| formula | symmetry | system | functional | result | experiment |
|---|---|---|---|---|---|
| rock salt hafnium monocarbide | - | - | r²SCAN | V/N 12 A^3/atom | - |
| rock salt zirconium mononitride | - | - | PBEsol | V/N 12 A^3/atom | volume 11.99 Å³/atom (diffraction) |
| orthorhombic SrCuO2 (001) | - | 8.0 Å film | PBE | ionization potential 3.9 eV | - |
| ZnSiN2 | P3m1 | (11-20) surface, 9.2 Å film | LDA | CBM depth below vacuum 4.4 eV | - |
| platinum monosilicide | - | (100) slab, about 11 Å thick, with Al for the outermost Si | PBE | density of states within about 0.2 eV of the Fermi energy 0.450 states/eV per atom | - |
| Ti3MoN2 | Imm2 | (010) surface, 8.3 Å film | LDA | calculated E_gap 0.0 eV | - |
| Rh2CdPb3 | Fmm2, #42 | - | SevenNet-0 (machine-learned potential) | V/N 22 A^3/atom | - |
| VWSi4 (100) | C2/m, #12 | 15.7 Å film | optB86b-vdW | density of states within about 0.2 eV of the Fermi energy 0.578 states/eV per atom | - |